Computed values

With HSEsol, we obtain for Pd3Ni3GeSi5 (space group P4mm) a calculated band gap of 0.0 eV.
Calculations on AgInTe2 (space group I-42d) with MACE-MPA-0 (machine-learned potential) yield a volume of 35 Å³ per atom. In the lab, AgInTe2 (I-42d) shows a volume of 33.02 Å³/atom (diffraction).
Calculations on C7H7Cl2CuN7 (space group P-1, no. 2) (external pressure of 1.5 GPa) with r2SCAN meta-GGA yield a largest spin moment on one atom of 0.592 μB.
Calculations on RbMg3CdP3 (space group Pmm2) with r2SCAN meta-GGA (remark: doubtful) yield a hole mass (harmonic mean over directions) of 0.909 m_e.
Calculations on CoCu2Al4 (space group C2/m, no. 12) (+3% equibiaxial strain in (001)) with r2SCAN meta-GGA yield a longest distance from Cu to its first shell of neighbours of 2.857 Å and a strain normal to the (001) plane of -4.807 %.
Calculations on Mn3Ge (space group P6_3/mmc, no. 194) (+0.8% uniaxial deformation along [1-100]) with DFT (PBEsol) yield a volume of 12 Å³ per atom.
With r2SCAN meta-GGA, we obtain for BaNiSnGe2 (space group I4mm, no. 107) (remark: doubtful: it includes the strain energy of another functional's geometry) a formation energy of -0.4 eV per atom.
Calculations on ordered Hf0.5Zr0.5Ta2MoC3 (space group Pm, no. 6) (+1.5% equibiaxial strain in (010)) with r²SCAN+SOC yield a density of states within about 0.4 eV of the Fermi level of 0.268 states/eV per atom.
Calculations on ordered Ga0.5Al1.5BN3 (space group P3m1, no. 156) (external pressure of 10 GPa) with DFT (PBEsol) yield a hole mass (harmonic mean over directions) of 0.860 m_e.
With PET-OMat-S (machine-learned potential), we obtain for Ni2Al3 (space group I4/mmm, no. 139) (-1.2% uniaxial deformation along [100]) an energy relative to the unstrained cell of 0.246 meV/atom and a uniaxial stress, positive in tension of -0.510 GPa.
With SevenNet-0 (machine-learned potential), we obtain for Pb2BiNbO6 (space group C2/m, no. 12) a bulk modulus of 116 GPa.
With HSE06 hybrid DFT, we obtain for TaNO (space group C2/m) (-0.8% biaxial strain in the (100) plane) a calculated smallest direct gap of 3.592 eV, an energy relative to the unstrained cell of 2.168 meV/atom and a mean in-plane stress, positive in tension of -3.063 GPa. Experimentally, unstrained TaNO (C2/m) has a smallest direct gap of 2.59 eV (powder, optical).
With HSE06 hybrid DFT, we obtain for Sn2SiSSe5 (space group P3m1) a calculated smallest direct gap of 1.331 eV and a hole mass (harmonic mean over directions) of 0.528 m_e.
Calculations on Zr3V2C3N2 (space group I4/mmm) with PBEsol+DMFT yield a largest lasting moment of a d shell in the paramagnet of 0.317 μB, a largest instantaneous moment of a d shell of 1.801 μB and a mass enhancement of the quasiparticles of 1.266.
Calculations on Ca3MgZn2N2P2 (space group Pm, no. 6) with DFT (PBEsol) yield a hole mass (harmonic mean over directions) of 0.262 m_e and a median energy of the optical transitions of 3.776 eV.
With WC, we obtain for Cs3RbNa2BiAs (space group P3m1) (remark: doubtful: the gap is so narrow that the bands may be crossed or inverted) a calculated smallest direct gap of 0.088 eV.